DFT results

Measurements on GaAgTe2 (I-42d) find a band gap of 1.32 eV (chalcopyrite, 300 K). We ran r2SCAN+rVV10 on chalcopyrite GaAgTe$_2$ and found that its calculated band gap is 0.78 eV.
When a random alloy of Pd$_{0.5}$Mg$_{0.5}$F$_2$ (space group P4$_2$/mnm) is calculated with HSE06, the calculated band gap is 3.61 eV.
We ran HSE06 on a random alloy of Sr$_3$V$_{1.25}$Ti$_{0.75}$O$_7$ (space group I4/mmm) and found that its calculated band gap is 2.26 eV.
When Cu$_2$SrO$_3$ (space group Cmmm) is calculated with r²SCAN, the calculated band gap is 1.10 eV.
We ran HSE06 on a random alloy of Bi$_2$FeAl$_3$O$_9$ (space group Pbam) and found that its calculated band gap is 3.95 eV.
When a random alloy of Zn$_{0.375}$Cd$_{0.625}$S (space group P6$_3$mc) is calculated with HSE06, the calculated band gap is 2.55 eV.
We ran r²SCAN on ZnBe2Se3 (space group Cc) and found that its calculated band gap is 3.12 eV.
We ran r2SCAN+U on double perovskite FeCa$_2$SbO$_6$ and found that its calculated band gap is 2.55 eV.
We ran HSE06 on a random alloy of Rh$_{0.5}$In$_{1.5}$O$_3$ (space group R$\bar{3}$c) and found that its calculated band gap is 2.09 eV.
Experiment gives V2Cu3O8 (P-1) a band gap of 2.18 eV (powder, diffuse reflectance). We ran r²SCAN on alpha-V$_2$Cu$_3$O$_8$ and found that its calculated band gap is 1.13 eV.
When GaSeCl (space group Pmn2$_1$) is calculated with r2SCAN+rVV10, the calculated band gap is 3.23 eV.
When a random alloy of CdS$_{0.257}$Te$_{0.743}$ (space group F$\bar{4}$3m) is calculated with HSE06, the calculated band gap is 1.51 eV.
When Fe$_2$CuSr$_3$O$_8$ (space group Pmmm) is calculated with r²SCAN, the calculated band gap is 0.00 eV.
We ran r2SCAN+rVV10 on ordered CoSe$_{0.5}$S$_{1.5}$ (space group P$\bar{3}$m1) and found that its calculated band gap is 0.00 eV.
When a random alloy of Cu$_2$CdSnTe$_{2.5}$S$_{1.5}$ (space group I$\bar{4}$2m) is calculated with HSE06, the calculated band gap is 0.72 eV.
When a random alloy of Si$_{0.119}$Ge$_{0.881}$O$_2$ (space group P4$_2$/mnm) is calculated with HSE06, the calculated band gap is 4.04 eV.